Simulation summary

formula  symmetry  system  theory  remark  result  measured
NaOH  Pbcm  neutral O vacancy, 24-atom cell  PBE0@PBE  -  theoretical largest energy gap near the Fermi level 6.070 eV; theoretical occupied-unoccupied gap 6.070 eV  -
WMoS₂Se₂  P3m1  Sb_Se defect (next to 3 W), 1 in 8  HSEsol  -  theoretical largest energy gap near the Fermi level 0.741 eV; theoretical occupied-unoccupied gap 0.000 eV  WMoS2Se2 (alloy, P63/mmc): optical gap = 1.74 eV (nanostructure, UV-Vis absorbance)
Mn₃Ga  P6̄m2  -  DFT (PBEsol)  -  density of electronic states g(E) within roughly 0.4 eV on either side of the Fermi level 1.041 states/eV per atom; DOS spin polarization near EF -10.84 %; highest spin moment of any atom 0.873 μ_B  Mn3Ga (D0_22, I4/mmm): ordered moment = 3.29 μB (for Mn, 2b site, total magnitude, tilted 21 deg from c-axis, neutron diffraction)
cubic Na₃SbS₄  -  -  HSE06@PBE  -  theoretical band-gap energy 3.05 eV  -
AlBN2  P3m1  (11-20) surface, 7.1 Å film  DFT-LDA  doubtful: it includes the strain energy of another functional's geometry  surface energy γ 1.42 J m-2  -
rock-salt ThN  Fm-3m  -  DFT (PBEsol)  -  density of electronic states g(E) within roughly 0.2 eV on either side of the Fermi level 0.471 states/eV per atom; average electron speed at the Fermi level 7.290 10⁵ m/s  -
osbornite (TiN)  -  V_N⁰ defect, 32-atom cell  DFT (PBEsol)  -  average outward displacement of the defect's nearest neighbors 0.089 Å; greatest distance moved by any host atom 0.089 Å  -
Cu₂GaBSe₄  I4̄  -  DFT (PBEsol)  -  a-axis length 5.392 Å; c lattice constant 10.45 Å  -
Sn₃Si  I4̄2d  (110)-oriented surface, 5.6 Å film  DFT (PBEsol)  -  mean nearest-neighbor separation 2.851 Å; vertical distance between the film's topmost and bottommost nuclei 3.557 Å; shortest interatomic distance 2.774 Å  -
Ba₄F₄BrClI₂  I4mm  -  DFT (PBEsol)  -  me* 0.51 m_e  -
HfTiO₄  I4̄m2  -  DFT (PBEsol)  -  density 6.396 g/cm3; mean nearest-neighbor separation 1.978 Å; mean Ti–neighbor distance (6 nearest neighbors) 1.972 Å; mean Hf–neighbor distance (6 nearest neighbors) 2.053 Å  HfTiO4 (Pbcn): density = 7.21 g/cm³
Si₃C  R3m  (112̄0)-oriented surface, 4.9 Å film  PET-MAD-S 1.6 (machine-learned potential)  -  surface energy γ 1.21 J m-2  -